[HSE06] BaRe₂O₈ (space group I4/m, No. 87): calculated direct band gap = 5.80 eV
[HSE06] PtRhSBr₅ (space group P1̄, No. 2): calculated direct band gap = 1.85 eV
[HSE06] Mn₂ZnAs₂ (space group C2/m, No. 12): calculated direct band gap = 1.19 eV
[HSE06] Ba₃PCl₃ (space group Pm3̄m, No. 221): calculated direct band gap = 1.69 eV
[r2SCAN+rVV10] behierite (TaBO₄): calculated direct band gap = 4.11 eV
[HSE06] K2Ge2O3 (space group R-3m): calculated direct band gap = 2.14 eV, ρ_calc = 3.43 g/cc
[HSE06] CsBi₂Br₇ (space group P1̄, No. 2): calculated direct band gap = 3.73 eV
[HSE06] BaGa₂As₂O₇ (space group R3̄, No. 148): calculated direct band gap = 5.59 eV
[HSE06] RbReO₂Cl₄ (space group P1, No. 1): calculated direct band gap = 2.48 eV
[r²SCAN] GeS₂ (space group Pnma, No. 62): calculated direct band gap = 1.67 eV
[HSE06] InTe (space group R3̄m, No. 166): calculated direct band gap = 1.21 eV, ρ_calc = 5.15 g/cc; vs lab value: InTe (I4/mcm): density = 6.29 g/cm³ (298 K); InTe (tetragonal TlSe-type, I4/mcm): band gap = 0.4 eV (77 K, scanning tunnelling spectroscopy)
[HSE06] MnGe₃Te₄ (space group R3m, No. 160): calculated direct band gap = 0.81 eV